* PtSeTe (space group C2/m): rVV10 a-axis lattice constant 12.67 Å, unit-cell parameter b 3.977 Å, unit-cell edge length c 6.861 Å, mass per unit volume 9.057 g/cc, mean nearest-neighbour distance 2.637 Å, conventional unit-cell parameter β 121.6 °
* MnAl₁₂ (space group Im3̄), uniaxial strain ∥ [111]: -1.5%: DFT-r2SCAN a-axis lattice constant 7.384 Å, mass per unit volume 3.125 g/cc, mean nearest-neighbour distance 2.633 Å, shortest Al–X distance (X in the first shell) 2.620 Å, maximum first-shell Al–neighbour separation r_max 2.881 Å, average transverse strain 0.300 %; vs expt.: unstrained MnAl12 (1/0 cubic approximant, Im-3): a = 7.5 Å
* LaLuAl₂O₆ (space group P4/mmm): DFT-r2SCAN a-axis lattice constant 3.722 Å, unit-cell edge length c 7.441 Å, mass per unit volume 7.471 g/cc, mean nearest-neighbour distance 2.001 Å
* WAlO₄ (space group C2/m), +2.4% biaxial strain parallel to (001): DFT-HSE06 a-axis lattice constant 9.324 Å, unit-cell parameter b 5.851 Å, unit-cell edge length c 4.454 Å, mass per unit volume 7.518 g/cc, mean nearest-neighbour distance 1.907 Å, shortest Al–X distance (X in the first shell) 1.894 Å; vs expt.: WAlO4 (C2/m): a = 9.069, b = 5.705, c = 4.541 Å (X-ray diffraction, on the paper's own axes); unstrained WAlO4 (C2/m): density = 7.69 g/cm³ (single crystal)
* KLaHf₂O₆ (space group Amm2), under 5 GPa: DFT-PBEsol a-axis lattice constant 8.160 Å, unit-cell parameter b 5.692 Å, unit-cell edge length c 5.700 Å, mass per unit volume 7.915 g/cc, mean nearest-neighbour distance 2.166 Å, shortest K–X distance (X in the first shell) 2.831 Å
* Ba3Ag3AuIn2 (space group Cm), -0.5% biaxial strain in the (100) plane: DFT-r2SCAN a-axis lattice constant 12.26 Å, unit-cell parameter b 4.958 Å, unit-cell edge length c 9.539 Å, mass per unit volume 7.118 g/cc, mean nearest-neighbour distance 3.033 Å, shortest Ag–X distance (X in the first shell) 2.819 Å
* Fe3Si (space group Fm-3m), -4.5% uniaxial strain along [111]: DFT-PBEsol a-axis lattice constant 5.482 Å, mass per unit volume 7.903 g/cc, mean nearest-neighbour distance 2.283 Å, shortest Si–X distance (X in the first shell) 2.279 Å, maximum first-shell Si–neighbour separation r_max 2.404 Å, average transverse strain 0.934 %; vs expt.: unstrained Fe3Si (D0_3, Fm-3m): a = 5.644 Å; unstrained Fe3Si (Fm-3m): density = 7.191 g/cm³ (single crystal, 293 K)
* ordered Hf₀.₇₅Ti₀.₂₅Se₂, nanosheet: DFT-r2SCAN a-axis lattice constant 3.729 Å, unit-cell parameter b 12.90 Å, mean nearest-neighbour distance 2.628 Å, geometric thickness (center to center of the outermost atoms) 3.156 Å
* ordered PbS₀.₄Se₀.₂Te₀.₄ (space group I4mm), +1.6% biaxial strain parallel to (110): DFT-r2SCAN a-axis lattice constant 4.447 Å, unit-cell edge length c 32.48 Å, mass per unit volume 7.418 g/cc, mean nearest-neighbour distance 2.934 Å, shortest Se–X distance (X in the first shell) 2.853 Å, maximum first-shell Se–neighbour separation r_max 3.178 Å
* ordered W₀.₂₅Mo₀.₇₅Se₂ (space group P6̄m2): HSE06+D3 a-axis lattice constant 3.264 Å, unit-cell edge length c 26.22 Å, mass per unit volume 7.575 g/cc, mean nearest-neighbour distance 2.508 Å, shortest Mo–X distance (X in the first shell) 2.506 Å, maximum first-shell Mo–neighbour separation r_max 2.506 Å
* Sr₃LaSe₄ (space group Cmmm): DFT-r2SCAN a-axis lattice constant 8.813 Å, unit-cell parameter b 12.44 Å, unit-cell edge length c 4.380 Å, mass per unit volume 4.963 g/cc, mean nearest-neighbour distance 3.090 Å
* In7GaSe5S3 (space group P3m1), at 1.5 GPa: HSE06+D3 a-axis lattice constant 3.890 Å, unit-cell edge length c 32.63 Å, mass per unit volume 5.300 g/cc, mean nearest-neighbour distance 2.557 Å, shortest Se–X distance (X in the first shell) 2.601 Å, maximum first-shell Se–neighbour separation r_max 2.603 Å
* AgSn2Sb (space group R-3m), -1% biaxial strain in the (0001) plane: DFT-r2SCAN a-axis lattice constant 4.196 Å, unit-cell edge length c 20.56 Å, mass per unit volume 7.424 g/cc, mean nearest-neighbour distance 2.932 Å, shortest Ag–X distance (X in the first shell) 2.894 Å, maximum first-shell Ag–neighbour separation r_max 2.894 Å
* Ni₃Ag₆InSb (space group Cm), uniaxial strain ∥ [010]: -1%: DFT-r2SCAN a-axis lattice constant 8.710 Å, unit-cell parameter b 4.021 Å, unit-cell edge length c 10.66 Å, mass per unit volume 9.897 g/cc, mean nearest-neighbour distance 2.733 Å, shortest Ni–X distance (X in the first shell) 2.688 Å
* C6H6O4 (space group P21): HSE06+D3 a-axis lattice constant 5.656 Å, unit-cell parameter b 7.062 Å, unit-cell edge length c 7.706 Å, mass per unit volume 1.554 g/cc, mean nearest-neighbour distance 1.163 Å, conventional unit-cell parameter β 99.23 °; vs expt.: a = 5.753, b = 7.029, c = 7.815 Å (single crystal, 173 K, single-crystal X-ray diffraction, on the paper's own axes)
* Ta₃WAl₁₂ (space group Immm), +1% biaxial strain parallel to (001): DFT-r2SCAN a-axis lattice constant 5.460 Å, unit-cell parameter b 8.520 Å, unit-cell edge length c 10.78 Å, mass per unit volume 6.955 g/cc, mean nearest-neighbour distance 2.691 Å, shortest Al–X distance (X in the first shell) 2.674 Å